DFT results

Compound; Space group; System; Theory; Remark; Result; lab value
hexagonal Mo2TiN3; P-6m2; -; PET-OMat-S (machine-learned potential); -; cell volume per atom 10.0 A^3/atom; -
cubic Li2MgSn; Fm-3m; -; PET-MAD-S 1.6 (machine-learned potential); -; lowest optical-branch frequency at the BZ center (negative for an imaginary mode) 142.0 1/cm; -
Gd3ZrBi5; P63/mcm; -; PBE+U; -; formation energy per atom -0.67 eV per atom; -
orthorhombic Sn2SbVO6; Amm2; -; DFT-PBE; without LO-TO splitting; top zone-centre optical mode 812 1/cm; -
rhombohedral AgCrS2; R3m; +1% uniaxial strain parallel to [0001]; PET-OMat-S (machine-learned potential); -; cell volume per atom 18.6 A^3/atom; unstrained AgCrS2 (R3m): volume = 17.93 Å³/atom (4 K, diffraction)
tetragonal HfTiZr2O8; P-42m; -1.5% uniaxial strain parallel to [001]; DFT-PBE; -; "lattice parameter a 5.123 Å; c-axis length 5.012 Å; theoretical density 6.775 g/cm³; mean NN distance 1.994 Å; minimum first-shell distance around O 1.868 Å; distance from O to its farthest first-shell neighbor 2.126 Å"; -
hexagonal NaNbS2; P63/mmc; (11-20) biaxial strain, ε∥ = +3%, ε⊥ = 0; DFT-PBEsol; -; "strain energy per atom 17.69 meV atom⁻¹; average in-plane stress (tensile positive) 5.068 GPa"; -
tetragonal Sr2HfSnO6; P4/mmm; external pressure of 6 GPa; PET-OMAD-S (machine-learned potential); -; cell volume per atom 13.1 A^3/atom; -